Simulation summary

HfZr3NbN5 [Imm2] | r²SCAN | cell volume per atom: 12 Å^3/atom
indium monobismuthide [P-6m2, No. 187] | MACE-MPA-0 (machine-learned potential) | cell volume per atom: 30 Å^3/atom; vs measured: InBi (P4/nmm): volume = 29.88 Å³/atom (diffraction)
Pd2InGa [P63/mmc] | PBEsol | cell volume per atom: 17 Å^3/atom
Sn3Ge2Si [I-4m2, No. 119] | r²SCAN | cell volume per atom: 28 Å^3/atom
OsOCl2 [Immm, No. 71] | r²SCAN+D3(BJ) | cell volume per atom: 18 Å^3/atom
zirconium selenide (Zr3Se4) [P-1, No. 2] | PET-MAD-S 1.6 (machine-learned potential) | cell volume per atom: 23 Å^3/atom
Hf2PSe2 [R-3m, No. 166] | r²SCAN+D3(BJ) | cell volume per atom: 22 Å^3/atom
VMo2 intermetallic [C2/m, No. 12] | PBEsol | cell volume per atom: 14 Å^3/atom
Ti2NbCo4Ag intermetallic [P2/m, No. 10] | PBEsol | cell volume per atom: 13 Å^3/atom
Hg2Ge2P3As [C2] | HSE06 | cell volume per atom: 23 Å^3/atom
titanium gold carbide (Ti2Au2C) [R-3m, No. 166] | PET-OMAD-S (machine-learned potential) | cell volume per atom: 14 Å^3/atom
Pd2AgCu3 [P4/mmm] | r²SCAN+rVV10+SOC | cell volume per atom: 13 Å^3/atom
Ti3Cu2Ga intermetallic [P4/mmm, No. 123] | PET-OMat-S (machine-learned potential) | cell volume per atom: 15 Å^3/atom
MnFe4PtNi4 [P4mm] | r²SCAN (remark: doubtful) | cell volume per atom: 12 Å^3/atom
ordered Hf3Te0.5S0.5 [I222, No. 23] | r²SCAN | cell volume per atom: 20 Å^3/atom
barium copper indium sulfide (BaCu2InS4) [I-42m, No. 121] | N12 | cell volume per atom: 22 Å^3/atom